DFT results

formula & symmetry & system & method & remark & result & lab value \\
\hline
ZnAlPS & R3m & - & DFT (PBEsol) & - & net moment 0.00 μB per atom & - \\
orthorhombic CaMoO$_3$ & - & - & r2SCAN meta-GGA & - & energy of formation -2.61 eV per atom & formation enthalpy = -296 kcal/mol (298 K) \\
Sc5GeS4 & I4/m & - & r2SCAN meta-GGA & - & phonon-limited resistivity at 300 K along the best direction in r2SCAN, with any correction for spin-orbit coupling 23.41 μΩ cm & - \\
cubic F$_2$Yb & - & temperature: 300, mass of: Yb, mass: 152.0 & Boltzmann equation in r2SCAN, with Yb's mass set to 152 & - & mean width of the phonons, as a share of their frequency, at 300 K by the Boltzmann equation in r2SCAN, with one element's mass changed 4.86 %; share of the lattice thermal conductivity that is tunnelling between modes at 300 K by the Boltzmann equation in r2SCAN, with one element's mass changed 5.50 %; share of the heat-carrying phonons' scattering that is by four-phonon collisions at 300 K by the Boltzmann equation in r2SCAN, with one element's mass changed 8.3 %; free path beyond which half of the heat is carried at 300 K by the Boltzmann equation in r2SCAN, with one element's mass changed 11.7 nm & - \\
Cu$_2$In$_2$MgS$_5$ (111) surface & C222$_1$, no. 20 & - & r2SCAN meta-GGA & may be polar & surface energy 0.62 J/m² & - \\
CaIn$_2$Pt (112) surface & Cmcm, no. 63 & - & r2SCAN meta-GGA & - & work function 3.87 eV & - \\
BiO$_3$Y & R3c, no. 161 & - & HSE06 hybrid DFT & - & calculated band gap 4.47 eV & BiO3Y (defective fluorite-type cubic, Fm-3m): smallest direct gap = 3.6 eV (film, spectroscopic ellipsometry and optical transmission) \\
GeIrSc & Pnma, no. 62 & - & r2SCAN, for the best-conducting or the mean polarisation & above a zero of ε1 at 0.35 eV that is too damped to count & energy of the lowest plasmon for the best-conducting or the mean polarisation 19.67 eV & - \\
Bi4CdSe7 & P-3m1 & - & r2SCAN+rVV10 & - & net moment 0.00 μB per atom & - \\
Hg$_2$In$_2$S & R-3m, no. 166 & - & r2SCAN meta-GGA & - & bulk modulus 36 GPa & - \\
CrB-type SiY & Cmcm, no. 63 & - & r2SCAN+rVV10 & - & energy of formation -0.93 eV per atom & formation enthalpy = -135 kJ/mol (298 K) \\
CuAl2-type BMn$_2$ (321) surface & - & - & r2SCAN meta-GGA & - & surface energy 2.71 J/m² & - \\
ISSc & Pmmn, no. 59 & temperature: 600, carriers: electrons, doping: 19 & strained cells' stresses (r2SCAN+rVV10) & - & longitudinal modulus, as AMSET was given it 51 GPa & - \\
BaHfO$_9$Si$_3$ & P-6c2, no. 188 & temperature: 300, mass of: Ba, mass: 40.0 & Boltzmann equation in r2SCAN, with Ba's mass set to 40 & - & mean lattice thermal conductivity at 300 K by the Boltzmann equation in r2SCAN, with one element's mass changed 3.66 W/(m K); lattice thermal conductivity in its best direction at 300 K by the Boltzmann equation in r2SCAN, with one element's mass changed 4.89 W/(m K); lattice thermal conductivity in its worst direction at 300 K by the Boltzmann equation in r2SCAN, with one element's mass changed 3.05 W/(m K); ratio of the best direction's lattice thermal conductivity to the worst's at 300 K by the Boltzmann equation in r2SCAN, with one element's mass changed 1.60; mean lattice thermal conductivity with one isotope of each element at 300 K by the Boltzmann equation in r2SCAN, with one element's mass changed 3.72 W/(m K); mean width of the phonons, as a share of their frequency, at 300 K by the Boltzmann equation in r2SCAN, with one element's mass changed 1.79 % & - \\
tetragonal zircon BiO$_4$V & - & - & DD-RSH-CAM with spin-orbit coupling & - & calculated band gap 4.38 eV & - \\
Ir$_2$Np & Fd-3m, no. 227 & - & r2SCAN meta-GGA & - & bulk modulus 211 GPa & - \\